Simulation summary

r2SCAN predicts that SnGe7Si4 in P3m1 has an a of 3.991 Å, a lattice constant c of 19.80 Å, a ρ of 4.494 g cm⁻³ and an average nearest-neighbour interatomic distance of 2.432 Å.
HSE06 predicts that Ba2LaNbO6 in C2/m (-2% uniaxial strain along [100]) has an a of 10.29 Å, a b of 6.097 Å, a lattice constant c of 6.126 Å, a ρ of 6.288 g cm⁻³, an average nearest-neighbour interatomic distance of 2.172 Å and a minimum distance from La to its nearest neighbors of 2.365 Å.
r2SCAN predicts that Br3CsPb in No. 140 (+0.8% biaxial strain parallel to (110)) has an a of 8.237 Å, a lattice constant c of 12.15 Å, a ρ of 4.673 g cm⁻³, an average nearest-neighbour interatomic distance of 3.153 Å, a minimum distance from Pb to its nearest neighbors of 2.988 Å and a distance from Pb to its farthest first-shell neighbor of 3.037 Å. Experimentally, unstrained Br3CsPb (orthorhombic, Pnma) has a density of 4.86 g/cm³.
r2SCAN gives ordered ZnSe0.2Te0.8 in No. 160 an a of 4.266 Å, a lattice constant c of 52.13 Å, a ρ of 5.555 g cm⁻³ and an average nearest-neighbour interatomic distance of 2.586 Å.
r2SCAN gives Al5IrNi2Ru2 in No. 99 an a of 2.974 Å, a lattice constant c of 14.39 Å, a ρ of 8.439 g cm⁻³, an average nearest-neighbour interatomic distance of 2.523 Å, a minimum distance from Al to its nearest neighbors of 2.483 Å and a distance from Al to its farthest first-shell neighbor of 3.044 Å.
PBEsol predicts that BiSTe in No. 12 (+1.2% [010] uniaxial strain) has an a of 15.01 Å, a b of 4.295 Å, a lattice constant c of 5.663 Å, a ρ of 6.744 g cm⁻³, an average nearest-neighbour interatomic distance of 2.730 Å and a minimum distance from S to its nearest neighbors of 2.692 Å.
PBEsol predicts that V3Ni in Pm-3n has an a of 4.609 Å, a ρ of 7.174 g cm⁻³, an average nearest-neighbour interatomic distance of 2.373 Å and a V–neighbour distance averaged over the 14 closest atoms of 2.678 Å. In experiments on it, a = 4.71 Å (A15).
r2SCAN predicts that AuPdTi in No. 107 (-0.5% biaxial strain parallel to (110)) has an a of 3.351 Å, a lattice constant c of 8.469 Å, a ρ of 12.26 g cm⁻³, an average nearest-neighbour interatomic distance of 2.710 Å, a minimum distance from Ti to its nearest neighbors of 2.700 Å and a distance from Ti to its farthest first-shell neighbor of 2.923 Å.
r2SCAN gives AlAs4B3 in No. 8 an a of 11.79 Å, a b of 3.522 Å, a lattice constant c of 6.211 Å, a ρ of 4.691 g cm⁻³, an average nearest-neighbour interatomic distance of 2.117 Å and a lattice parameter β (conventional cell) of 99.54 °.
r2SCAN gives Li4AgCl5 in R3m (-1% uniaxial strain along [1-100]) an a of 3.878 Å, a lattice constant c of 49.15 Å, a ρ of 2.416 g cm⁻³, an average nearest-neighbour interatomic distance of 2.374 Å, a minimum distance from Cl to its nearest neighbors of 2.353 Å and a distance from Cl to its farthest first-shell neighbor of 2.598 Å.
r2SCAN gives Hf2OTi2 in No. 123 (+2% [110] uniaxial strain) an a of 4.298 Å, a lattice constant c of 4.407 Å, a ρ of 9.564 g cm⁻³, an average nearest-neighbour interatomic distance of 2.331 Å, a minimum distance from Ti to its nearest neighbors of 2.149 Å and a distance from Ti to its farthest first-shell neighbor of 2.149 Å.
r²SCAN+D3(BJ) gives InSb3SeTe5 in No. 6 an a of 7.320 Å, a b of 4.231 Å, a lattice constant c of 10.43 Å, a ρ of 6.303 g cm⁻³, an average nearest-neighbour interatomic distance of 2.928 Å and a lattice parameter β (conventional cell) of 102.6 °.
r2SCAN gives Ir2NbW in No. 47 an a of 2.802 Å, a b of 3.901 Å, a lattice constant c of 5.613 Å, a ρ of 17.89 g cm⁻³ and an average nearest-neighbour interatomic distance of 2.758 Å.
r2SCAN gives PPdRu in No. 216 an a of 5.559 Å, a ρ of 9.218 g cm⁻³, an average nearest-neighbour interatomic distance of 2.407 Å and a Pd–neighbour distance averaged over the 4 closest atoms of 2.407 Å.
r²SCAN+D3(BJ) predicts that HfSe3 in No. 11 has an a of 5.398 Å, a b of 3.724 Å, a lattice constant c of 9.456 Å, a ρ of 7.321 g cm⁻³, an average nearest-neighbour interatomic distance of 2.531 Å and a lattice parameter β (conventional cell) of 97.57 °. In the lab, HfSe3 (P21/m) shows a = 5.379 Å (295 K, powder X-ray diffraction, on the paper's own axes).
r2SCAN predicts that Hg5STe4 in R3m has an a of 4.562 Å, a lattice constant c of 55.81 Å, a ρ of 7.652 g cm⁻³ and an average nearest-neighbour interatomic distance of 2.760 Å.
r2SCAN predicts that Ag2In in No. 63 (+1.5% biaxial strain parallel to (001)) has an a of 9.145 Å, a b of 5.317 Å, a lattice constant c of 4.750 Å, a ρ of 9.505 g cm⁻³, an average nearest-neighbour interatomic distance of 2.917 Å and a minimum distance from In to its nearest neighbors of 2.946 Å.
r2SCAN gives Rb3KI4 in Cmmm (-3% biaxial strain in the (001) plane) an a of 10.05 Å, a b of 14.21 Å, a lattice constant c of 5.310 Å, a ρ of 3.514 g cm⁻³, an average nearest-neighbour interatomic distance of 3.538 Å and a minimum distance from K to its nearest neighbors of 3.491 Å.
r²SCAN+D3(BJ) gives 1T-S2Ta (+3.6% [11-20] uniaxial strain) an a of 3.374 Å, a lattice constant c of 5.888 Å, a ρ of 6.867 g cm⁻³, an average nearest-neighbour interatomic distance of 2.461 Å, a minimum distance from S to its nearest neighbors of 2.461 Å and a distance from S to its farthest first-shell neighbor of 2.479 Å. As measured, unstrained S2Ta (1T, P-3m1) has a = 3.36, c = 5.9 Å (298 K, powder X-ray diffraction). As measured, unstrained S2Ta (1s, P-3m1) has a density of 7.16 g/cm³ (x-ray).
r²SCAN+D3(BJ) predicts that 1T-HfS2 in P-3m1 has an a of 3.620 Å, a lattice constant c of 5.864 Å, a ρ of 6.055 g cm⁻³, an average nearest-neighbour interatomic distance of 2.534 Å, a minimum distance from S to its nearest neighbors of 2.534 Å and a distance from S to its farthest first-shell neighbor of 2.534 Å. Experimentally, it has a = 3.64 Å (hexagonal) and a density of 6.03 g/cm³.
r2SCAN gives ordered GeS0.4Te0.6 in No. 8 an a of 7.772 Å, a b of 4.038 Å, a lattice constant c of 16.36 Å, a ρ of 5.262 g cm⁻³, an average nearest-neighbour interatomic distance of 2.601 Å and a lattice parameter β (conventional cell) of 95.18 °.
r2SCAN gives Sr5CaAg4Zn2 in C2/m (at 2 GPa) an a of 10.70 Å, a b of 7.518 Å, a lattice constant c of 8.534 Å, a ρ of 5.305 g cm⁻³, an average nearest-neighbour interatomic distance of 3.216 Å and a minimum distance from Zn to its nearest neighbors of 3.268 Å.
r²SCAN+D3(BJ) predicts that InSbS3 in C2/m (+1% biaxial strain in the (100) plane) has an a of 18.78 Å, a b of 4.023 Å, a lattice constant c of 6.528 Å, a ρ of 4.487 g cm⁻³, an average nearest-neighbour interatomic distance of 2.541 Å and a minimum distance from In to its nearest neighbors of 2.549 Å.
r2SCAN predicts that As3GaIn4Sb2 in No. 160 (at 3 GPa) has an a of 4.312 Å, a lattice constant c of 53.11 Å, a ρ of 5.808 g cm⁻³, an average nearest-neighbour interatomic distance of 2.609 Å, a minimum distance from As to its nearest neighbors of 2.570 Å and a distance from As to its farthest first-shell neighbor of 2.627 Å.